* B2 ScCu [Pm-3m, No. 221], geometry: r2SCAN: RPA cohesive energy 3.86 eV per atom
* TlSe-type thallium indium diselenide: PBE+D3 volume 28 Å³ per atom; vs lab value: volume 27.90 Å³/atom (diffraction)
* orthorhombic Ba<sub>2</sub>BiFeS<sub>5</sub> [Pnma, No. 62]: DFT-PBE lattice constant a 12.216 Å, lattice constant b 8.896 Å, lattice constant c 9.044 Å; vs lab value: a = 12.121, b = 8.913, c = 8.837 Å (293 K, diffraction, on the paper's own axes)
* Bi2ZnB2O7 [Pba2]: SCAN formation energy -1.9 eV per atom
* TbIG (terbium iron garnet): DFT-HSE06 (remark: 4f moments left out) magnetic moment 0.2 μB per atom; vs lab value: saturation moment per atom 0.91 μB (garnet, saturation moment at 0 K)
* chalcopyrite lithium gallium telluride: r2SCAN+D4 formation energy -0.7 eV per atom
* chalcopyrite ZnGeP2 [I-42d]: r2SCAN+rVV10 lattice constant a 5.429 Å, lattice constant c 10.697 Å; vs lab value: a = 5.465 Å
* α-dysprosium: rev-vdW-DF2 isotropic shear modulus 25.5 GPa, isotropic Young's modulus 63.7 GPa, isotropic Poisson's ratio 0.250, elastic constant C11 73.4 GPa, elastic constant C12 22.0 GPa, elastic constant C13 26.3 GPa; vs lab value: shear modulus 25.4 GPa (low reliability), Young's modulus 64.35 GPa, Poisson's ratio 0.247 (polycrystal, 295 K), C11 74.7 GPa (hcp, single crystal, 298 K), C12 25.3 GPa (single crystal, 300 K), C13 21.8 GPa (295 K, measured values compiled by Hearmon)